DFT results

AsPTe3 in C2/m, monoclinic by HSE06+D3(BJ) → volume per atom 25 A^3/atom
GeSi in Pmma, orthorhombic by PBEsol → volume per atom 21 A^3/atom
CdPbSe4Sn2 in P-1, triclinic by PET-MAD-S 1.6 (machine-learned potential) → volume per atom 27 A^3/atom
SbSeBr in P63mc by PET-OMAD-S+D3(BJ) (machine-learned potential) → volume per atom 27 A^3/atom
NbMoAgAl5 in Pmm2 by BEEF-vdW → volume per atom 16 A^3/atom
GeLa4PTe2 in Cmmm, orthorhombic by PBEsol → volume per atom 30 A^3/atom
tungsten diselenide in P-6m2, hexagonal, -3% (0001) biaxial strain by HSE06+D3 → volume per atom 20 A^3/atom [observed: unstrained WSe2 (P63/mmc): volume = 20.15 Å³/atom (diffraction)]
Cu2Mo2O7 in P-1, triclinic by HSE06 → volume per atom 13 A^3/atom
Ga5LuNi in P4/mmm, tetragonal, +1.5% (001) biaxial strain by HSE06 → volume per atom 17 A^3/atom
F6PbZn in P-3, trigonal by PBEsol → volume per atom 12 A^3/atom [observed: F6PbZn (R-3): volume = 13.86 Å³/atom (diffraction)]
Al7P5Sb2 in R3m, rhombohedral by optB88-vdW → volume per atom 23 A^3/atom
silicon-V, initial space group P6/mmm by HSE12 → volume per atom 15 A^3/atom [observed: Si (Fd-3m): volume = 20.02 Å³/atom (300 K, diffraction)]
C3H8ClNO4 in P21/c, monoclinic, 1 GPa by r²SCAN+D3(BJ) → volume per atom 8 A^3/atom [observed: C3H8ClNO4 (P21/c) at ambient pressure: volume = 9.71 Å³/atom (293 K, diffraction)]
GeSc4Se7 in P-3m1, +0.75% uniaxial strain along [11-20] by rev-vdW-DF2 → volume per atom 24 A^3/atom
MgNZr2 in Cmcm, orthorhombic by N12 → volume per atom 17 A^3/atom
iron diboride in Pmmn, orthorhombic by r²SCAN → volume per atom 8 A^3/atom [observed: FeB2 (P6/mmm): volume = 8.12 Å³/atom (diffraction)]
Br in C2/m, at 4 GPa by LDA → volume per atom 25 A^3/atom [observed: Br (Cmce) at ambient pressure: volume = 32.99 Å³/atom (170 K, diffraction)]
W3CAs in Cmcm by N12 → volume per atom 13 A^3/atom
BiAgSe2 in P-421m by PET-OMat-S+D3(BJ) (machine-learned potential) → volume per atom 26 A^3/atom [observed: BiAgSe2 (R-3m): volume = 24.77 Å³/atom (diffraction)]
h-zirconium ruthenium phosphide in P-62m, hexagonal, -0.5% (11-20) biaxial strain by r²SCAN → volume per atom 15 A^3/atom
La12Sn3Al in P4/mmm by PBEsol → volume per atom 30 A^3/atom
BIn2Pd6 in Fm-3m, cubic by PET-MAD-S 1.6 (machine-learned potential) → volume per atom 15 A^3/atom
O4SnV in Pmc21, orthorhombic by PBEsol → volume per atom 12 A^3/atom
Mg5Hf3 in I4/mmm by SOGGA11 → volume per atom 23 A^3/atom